PET-OMat-S (machine-learned potential) gives Pd2HgSe3 (P-3m1) an elastic constant C44 of 12.46 GPa, a Poisson's ratio (Hill average) of 0.342, a longitudinal speed of sound in a polycrystal of 2.816 km/s, a transverse speed of sound in a polycrystal of 1.379 km/s and an elastic Debye temperature of 164.6 K.
DFT-PBEsol predicts that LiCd$_5$O$_3$F$_5$ (R3m) (biaxially strained by +1% in the (0001) plane) has a lattice constant a of 6.764 Å, a lattice constant c of 15.93 Å, a density of 5.619 g/cm³, a mean distance to the nearest neighbour of 2.156 Å, a shortest distance from O to its first shell of neighbours of 2.141 Å and a longest distance from O to its first shell of neighbours of 2.247 Å.
DFT-PBEsol predicts that TiNb5C5 (Cm) has a computed band gap of 0.00 eV.
DFT-PBEsol predicts that a sheet of Cr4S3OBr4 (+1% biaxial strain in its plane) has a largest spin moment on one atom of 2.784 μB, an energy relative to the unstrained cell of 1.703 meV/atom and a mean in-plane stress, positive in tension of 1.159 N/m.
rVV10 predicts that tungsten molybdenum sulfide (WMoS$_6$) (Amm2) has a lattice constant a of 4.651 Å, a lattice constant b of 4.376 Å, a lattice constant c of 18.03 Å, a density of 4.273 g/cm³, a mean distance to the nearest neighbour of 2.252 Å and a shortest distance from W to its first shell of neighbours of 2.138 Å.
HSEsol predicts that an isolated sheet of tin vanadium oxide (Sn$_3$V$_2$O$_8$) (biaxially strained in plane by +3.6%) has an ionization energy of 6.35 eV.
rev-vdW-DF2 predicts that WMoSeTe$_3$ (P3m1) (biaxially strained by -0.75% in the (0001) plane) (remark: without LO-TO splitting) has a highest zone-center phonon frequency of 310 cm-1.
DFT (r2SCAN) gives PbTi$_2$GeO$_6$ (P4mm) a lattice constant a of 5.345 Å, a lattice constant c of 4.635 Å, a density of 5.913 g/cm³ and a mean distance to the nearest neighbour of 1.943 Å.
DFT-PBEsol predicts that CuAu-ordered AISe (biaxially strained by -1.5% in the (110) plane) has a lattice constant a of 4.225 Å, a lattice constant c of 6.058 Å, a density of 5.850 g/cm³, a mean distance to the nearest neighbour of 2.593 Å, a shortest distance from Se to its first shell of neighbours of 2.587 Å and a longest distance from Se to its first shell of neighbours of 2.611 Å. Measurements on unstrained AgInSe2 (chalcopyrite, I-42d) find a density of 5.81 g/cm³ (X-ray).
DFT (r2SCAN) predicts that lanthanum oxytelluride (I4/mmm) has a lowest optical phonon at the zone centre (negative if imaginary) of 72.84 cm⁻¹.
MACE-MPA-0 (machine-learned potential) predicts that MoReS$_2$Se$_2$ (P3m1) (remark: doubtful: it includes the strain energy of another functional's geometry) has a formation energy of -0.45 eV/atom.
PBEsol0 gives SnGeSe$_2$ (P4mm) a computed band gap of 0.97 eV.
MACE-MPA-0 (machine-learned potential) predicts that AlB2-type hafnium diboride (P6/mmm) (uniaxial strain ∥ [0001]: +0.8%) has a volume of 10.0 Å³/atom. In experiments on unstrained HfB2 (P6/mmm), the volume is 9.90 Å³/atom (diffraction).
PET-OMat-S (machine-learned potential) predicts that intermetallic AgNi$_3$Al$_4$ (P4/mmm) has a bulk modulus of 136 GPa.
DFT-PBE predicts that intermetallic Y$_2$CoGa$_8$ (P4/mmm) (uniaxial strain ∥ [001]: +2%) has a volume of 18.5 Å³/atom.
optB88-vdW gives TaTiCN (P3m1) (at the lattice parameters of TaMoCN) a computed band gap of 0.00 eV.
DFT-PBE gives ZrSi5N8 (Pm) (on the lattice of GeSi5N8) a mean distance to the nearest neighbour of 1.728 Å and a mean distance from the Zr site to its 4 nearest neighbours of 1.958 Å.
DFT-PBE predicts that Mn$_2$PCl (R$\bar{3}$m) (at 1.5 GPa) has a change in volume of -2.524 %.
PET-OMAD-S (machine-learned potential) predicts that cesium copper bromide (CsCu$_2$Br$_3$) (Cmcm) (uniaxial strain ∥ [010]: +0.5%) has a volume of 27.9 Å³/atom. Experimentally, unstrained CsCu2Br3 (Cmcm) has a volume of 29.52 Å³/atom (diffraction).
DFT (r2SCAN) predicts that GeBiSbTe₄ (C2/m) (remark: doubtful: the average over energy may be far from the value at the Fermi level itself, and can even change the other way) has a density of states within about 0.4 eV of the Fermi level of 0.404 states/eV per atom.
LDA (VWN) predicts that intermetallic Gd$_2$MnCoPb$_2$ (P$\bar{4}$m2) has a density of states at the Fermi level of 1.023 states/eV per atom, a spin polarisation near the Fermi level of 19.68 % and a largest spin moment on one atom of 6.956 μB.
DFT (LDA) predicts that fluorite-type PtIn$_2$ has a volume of 21.1 Å³/atom. As measured, it has a volume of 21.48 Å³/atom (diffraction).
PET-OMat-S (machine-learned potential) predicts that ThBi (Pm-3m) has a shear modulus (Hill average) of 21.55 GPa, a Young's modulus (Hill average) of 58.92 GPa, an elastic constant C11 of 95.27 GPa, an elastic constant C12 of 63.36 GPa, an elastic constant C44 of 26.35 GPa and a Poisson's ratio (Hill average) of 0.367.
DFT-PBE predicts that intermetallic CoPd (Pmm2) (non-spin-polarized) has a density of states within about 0.2 eV of the Fermi level of 2.851 states/eV per atom.
DFT-PBE gives an isolated sheet of hafnium zirconium selenide (HfZrSe$_4$) (uniaxial ΔL/L$_0$ = -1.2% along the in-plane direction orthogonal to a shortest lattice vector) an ionization energy of 5.36 eV.
DFT-PBEsol predicts that ScTaC2 (P4/mmm) has a density of states within about 0.4 eV of the Fermi level of 0.186 states/eV per atom and an energy relative to the R-3m order of 44.11 meV/atom.
DFT-PBE predicts that titanium tin oxide (Ti$_2$Sn$_3$O$_{10}$) (Cmmm) has a hole mass (harmonic mean over directions) of 1.706 m_e.
DFT (r2SCAN) predicts that KScO2 (I41/amd) (remark: doubtful: it includes the strain energy of another functional's geometry) has a formation energy of -2.67 eV/atom.
DFT-PBE gives cubic ZrO2 (Fm-3m) a volume of 11.1 Å³/atom. Measurements on it find a volume of 10.99 Å³/atom (diffraction).
PET-OMat-S (machine-learned potential) predicts that intermetallic CrVBi$_2$ (P$\bar{3}$m1) has an elastic constant C44 of 61.83 GPa, a Poisson's ratio (Hill average) of 0.311, a longitudinal speed of sound in a polycrystal of 3.471 km/s, a transverse speed of sound in a polycrystal of 1.819 km/s and an elastic Debye temperature of 212.8 K.
MACE-MPA-0 (machine-learned potential) gives bismuth ruthenium oxide (BiRuO$_3$) (R3m) a lowest optical phonon at the zone centre (negative if imaginary) of 80.46 cm⁻¹.
DFT (r2SCAN) gives α-titanium (P6$_3$/mmc) a lowest optical phonon at the zone centre (negative if imaginary) of 148.4 cm⁻¹.